Computed values

- K5HfO3N [P4/nmm]: DFT (r2SCAN) E$_{form}$ -1.40 eV/atom
- intermetallic Mn$_{3}$Pd [Immm, no. 71]: DFT (r2SCAN) E$_{form}$ -0.27 eV/atom
- strontium zinc nickel oxide SrZnNiO$_{3}$ [Pmc2$_{1}$, no. 26]: r2SCAN+U E$_{form}$ -1.96 eV/atom
- umangite (Cu$_{3}$Se$_{2}$): r2SCAN+rVV10 E$_{form}$ -0.18 eV/atom [expt.: formation enthalpy = -94.6 kJ/mol (powder, 298.15 K, EMF)]